Simulation summary

WC predicts that Rb2PbCl4 (C2/m) has an E_f of -1.8 eV per atom.
HSE06 predicts that LaMnP2Ru (#22) has a mean density of states in a window of roughly ±0.4 eV centred on EF of 0.367 states/eV per atom.
optPBE-vdW gives Cu4ZnHgSn2Se6Te2 (Cm) a V/N of 27 Å³/atom.
HSE06 gives Zr4B3C (Pm-3m) a calculated energy gap of 0.0 eV.
HSE06 gives Al6Ge2Mn (#189) (on the lattice of MnAl6Si2) a calculated energy gap of 0.0 eV.
TASK predicts that GeMoSi (#153) (-0.75% biaxial strain in the (11-20) plane) (remark: doubtful: the gap is so narrow that the bands may be crossed or inverted) has a calculated direct gap Eg,dir of 0.542 eV.
HSEsol predicts that CoNi2Si (#216) (remark: without LO-TO splitting) has a highest optical phonon frequency at Γ of 319 cm^-1.
MACE-MPA-0 (machine-learned potential) predicts that InN5Sc2Y2 (#12) has a compression modulus of 175 GPa.
HSE06+BSE gives quartz (silicon(IV) oxide) (#154) (+1.5% shear strain between [0001] and [11-20]) a binding energy of the first direct exciton of 1.236 eV and a n(589 nm) with excitonic effects of 1.595. Experiment gives unstrained SiO2 (quartz, P3121) a refractive index of 1.54 (rounded). Experiment gives unstrained SiO2 (α-quartz, P3121) an exciton binding energy of 0.6 eV (single crystal, approximate, absorption edge minus first exciton peak).
PBEsol gives CoB (cobalt monoboride) (#141) a V/N of 8 Å³/atom. Experimentally, CoB (Pnma) has a volume of 7.86 Å³/atom (diffraction).
r2SCAN predicts that rock-salt NbC (Fm-3m) (+0.8% biaxial strain in the (110) plane) has a calculated energy gap of 0.0 eV. Measurements on unstrained NbC (NaCl type, Fm-3m) find a band gap of 0 eV (a metal, no gap).
HSE06+D3(BJ) predicts that C4H8N10O8 (#2) (at 3 GPa) has a calculated energy gap of 3.6 eV.
r2SCAN+D3(BJ) gives HfPtVS6 (P-31m) a V/N of 20 Å³/atom.
r2SCAN predicts that O6S2Sc6Se (#162) has an E_f of -3.3 eV per atom.
PET-OMAD-S (machine-learned potential) predicts that Pb2SSe3Sn2 (#99) has a V/N of 27 Å³/atom.
PBEsol predicts that Ti2MnIr2PdSn2 (P-4m2) has an E_f of -0.5 eV per atom.
WC gives CoGe4 (#152) (remark: doubtful: it includes the strain energy of another functional's geometry) an E_f of -0.1 eV per atom.
PBEsol gives In2NiPd (#25) (+1% biaxial strain in the (001) plane) a mean density of states in a window of roughly ±0.4 eV centred on EF of 0.425 states/eV per atom, a total energy per atom referenced to zero strain of 1.907 meV per atom and a mean in-plane stress (negative in compression) of 1.813 GPa.
LDA predicts that B4V3 (#71) has a mean density of states in a window of roughly ±0.2 eV centred on EF of 0.417 states/eV per atom.
GW (G₀W₀@r2SCAN) predicts that BrCl3O4Pb4Sr2 (#1) has a calculated energy gap of 3.5 eV.
PET-OMat-S (machine-learned potential) predicts that GeIr2Si (#129) (remark: without LO-TO splitting) has a highest optical phonon frequency at Γ of 363 cm^-1.
LDA predicts that BeNa2P2Pb (#156) (-1% biaxial strain in the (0001) plane) has a V/N of 20 Å³/atom.
r2SCAN gives LaPb2PtSi (#107) (+2.4% uniaxial strain along [110]) a calculated energy gap of 0.0 eV.
r2SCAN gives Co2Ti5 (#15) a V/N of 15 Å³/atom.
LDA gives CO2 (carbon dioxide) (#60) (at 4 GPa) a lowest optical phonon frequency at Γ (imaginary shown as negative) of -72.46 cm^-1.
SCAN0 predicts that CdCu2O4 (#88) has a calculated energy gap of 2.7 eV.
PET-OMat-S+D3(BJ) (machine-learned potential) predicts that Bi2Ge3O9 (#176) (+1% biaxial strain in the (0001) plane) has a V/N of 15 Å³/atom. As measured, unstrained Bi2Ge3O9 (P63/m) has a volume of 14.86 Å³/atom (diffraction).
PBEsol gives Si2CN4 (Aea2) (remark: doubtful) a hole effective mass (harmonic mean over directions) of 1.953 m0.
r2SCAN gives Al2WZn (#25) a mean density of states in a window of roughly ±0.2 eV centred on EF of 0.405 states/eV per atom, a mean Fermi speed of 5.012 10⁵ m/s and an E − E(I4/mmm) of 128.8 meV per atom.
r2SCAN gives Al3Ga4NSb6 (#160) a mean density of states in a window of roughly ±0.4 eV centred on EF of 0.077 states/eV per atom.
LDA gives NpCo2 (Fd-3m) (+0.75% biaxial strain in the (001) plane) a magnetic moment per atom of 0.6 Bohr magnetons per atom.
OFR2 predicts that Al3BP3Sb (Amm2) has a hole effective mass (harmonic mean over directions) of 0.286 m0.